Computed values

compound	space group	case	method	remark	result	measured
Mg3BN3	P4/mmm	-1.6% biaxial strain in the (001) plane	MS0	-	mean atomic volume 10.3 Å³/atom	unstrained Mg3BN3 (P63/mmc): volume = 12.46 Å³/atom (diffraction)
NbW$_4$Mo	No. 12	at 6 GPa	DFT (PBEsol)	-	near-Fermi-level density of states (DOS, window half-width ≈ 0.2 eV) 0.403 states/eV per atom	-
PbRuTeO$_6$	No. 149	+1% biaxial strain in the (0001) plane	HSE06 hybrid DFT	-	highest spin moment of any atom 1.327 μ_B; E(ε) − E(0) 2.666 meV/atom; mean in-plane stress σ$_∥$ (positive = tensile) 2.968 GPa	-
SrLaAg$_2$Bi$_2$	No. 164	-	r2SCAN meta-GGA	-	frequency of the lowest Γ-point optical mode (negative values denote imaginary frequencies) 44.12 1/cm	-
LiBaF$_3$	No. 221	-	DFT (PBEsol)	-	heat of formation -3.55 eV atom⁻¹	-
Nb$_4$Mo$_3$Pt	No. 47	+3% biaxial strain in the (001) plane	r2SCAN meta-GGA	-	maximum first-shell bond length around platinum 3.358 Å; out-of-plane strain ε$_⊥$ for the (001) orientation -2.998 %	-
rock-salt SrO	No. 225	-	r2SCAN meta-GGA	-	unit cell dimension a 5.169 Å; density 4.982 g/cm3; mean NN distance 2.585 Å; shortest Sr–X distance (X in the first shell) 2.585 Å; maximum first-shell bond length around strontium 2.585 Å	a = 5.16 Å (diffraction), density = 5.04 g/cm³
ZnHfO$_3$	No. 161	-	DD-RSH-CAM	-	computed energy band gap 6.77 eV	-
Zr$_5$Ru	No. 65	on the lattice of Nb5Ru	DFT (PBEsol)	without LO-TO splitting	highest optical phonon frequency at Γ 260 1/cm	-
BaBi	No. 189	-	DFT (PBEsol)	-	heat of formation -0.89 eV atom⁻¹	-
Ti$_2$Pt$_2$GeSn	No. 160	-	PET-OMAD-S (machine-learned potential)	-	bulk modulus 150 GPa	-
WGa	No. 63	-	DFT (PBEsol)	-	near-Fermi-level density of states (DOS, window half-width ≈ 0.2 eV) 0.638 states/eV per atom; average band velocity magnitude at E$_F$ 4.792 10⁵ m/s	-
Hf4PdPt3Ge4	P-43m	-	OFR2	-	mean atomic volume 18.8 Å³/atom	-
ScTiCu$_4$ZnAl	No. 123	-	rMS-RPBEl	-	mean atomic volume 14.0 Å³/atom	-
YPt2Pd	P4/mmm	-	HSE06 hybrid DFT	-	near-Fermi-level density of states (DOS, window half-width ≈ 0.2 eV) 0.361 states/eV per atom; average band velocity magnitude at E$_F$ 6.445 10⁵ m/s; G$_{VRH}$ 73.17 GPa; polycrystalline Young's modulus (Hill) 191.3 GPa; C$_{11}$ 235.7 GPa; C$_{12}$ 135.1 GPa	-
ordered AlP$_{0.5}$Sb$_{0.5}$	No. 160	at 1 GPa	DFT (PBEsol)	-	volume strain ε$_V$ -1.454 %	-
stannite-type Cu$_2$HgGeTe$_4$	-	-	HSE06 hybrid DFT	-	computed minimum direct energy gap 0.379 eV	-
La$_3$SbAs$_2$	No. 71	-	WC	-	near-Fermi-level density of states (DOS, window half-width ≈ 0.4 eV) 0.201 states/eV per atom	-
Ti3Sn	Pm-3m	-	vdW-DF3-opt1	doubtful	average band velocity magnitude at E$_F$ 1.914 10⁵ m/s	-
ZrTaSnSe$_6$	No. 156	-	r²SCAN+D3(BJ)	-	unit cell dimension a 3.701 Å; c 18.61 Å; density 6.503 g/cm3; mean NN distance 2.661 Å	-
BaCuAgVS$_4$	No. 5	-	DFT (PBEsol)	-	heat of formation -0.90 eV atom⁻¹	-
MoNiGe	Pnma	-	MACE-MPA-0 (machine-learned potential)	-	G$_{VRH}$ 64.74 GPa; polycrystalline Young's modulus (Hill) 176.0 GPa; ν (Hill average) 0.359; polycrystalline longitudinal sound velocity 5.620 km s⁻¹; polycrystalline shear wave velocity 2.633 km s⁻¹; elastic-constant Debye temperature T$_D$ 370.9 K	-
NaCdIrH6	F-43m	-	DFT-LDA	-	mean atomic volume 8.8 Å³/atom	-
ZrHfZn	No. 107	on the lattice of ZrTiZn	DFT (PBEsol)	without LO-TO splitting	highest optical phonon frequency at Γ 215 1/cm	-